Calculated properties

With PBEsol, we obtain for SrAgBi in P$\bar{6}$m2, no. 187 a mean atomic volume of 30.0 Å³ per atom. Measurements on SrAgBi (P63/mmc) find a volume of 29.10 Å³/atom (diffraction).
With LDA, we obtain for TaMoSi$_{3}$C$_{5}$ in R3m, no. 160 a calculated bandgap energy of 0.00 eV.
With PET-OMAD-S (machine-learned potential), we obtain for HfTiZnIn in P4mm, no. 99 (+1.2% biaxial strain parallel to (001)) a lowest ω$_{opt}$(Γ) (< 0 if imaginary) of 96.94 cm⁻¹.
Calculations on YSc$_{5}$AlN$_{7}$ in R3m, no. 160 (-3% strain along the [1$\bar{1}$00] axis, no transverse cell relaxation) with HSE06 yield a calculated minimum direct band gap of 1.842 eV, an elastic strain energy of 14.12 meV per atom and a uniaxial stress σ (positive in tension) of -13.71 GPa.
With PBEsol, we obtain for Ga3PAs2 in I4/mmm (on the lattice of In3PAs2) an electronic DOS in a window of about ±0.2 eV centered on the Fermi energy of 0.641 states/eV per atom.
Calculations on HfRuCoP$_{2}$ in I$\bar{4}$m2, no. 119 with r²SCAN yield a crystal density of 9.918 g cm⁻³, a mean nearest-neighbour distance of 2.363 Å, an a-axis length of 3.759 Å, a c of 9.489 Å and an avg. NN distance at the Hf site (16 neighbors) of 2.952 Å.
Calculations on InGa$_{4}$AlNP$_{5}$ in Cm, no. 8 with PET-OMat-S (machine-learned potential) yield a heat of formation of -0.37 eV atom⁻¹.
With r²SCAN, we obtain for In$_{3}$SbAs$_{2}$ in I$\bar{4}$m2, no. 119 a crystal density of 5.559 g cm⁻³, a mean nearest-neighbour distance of 2.691 Å, an a-axis length of 4.432 Å, a c of 18.73 Å and an avg. NN distance at the Sb site (4 neighbors) of 2.798 Å.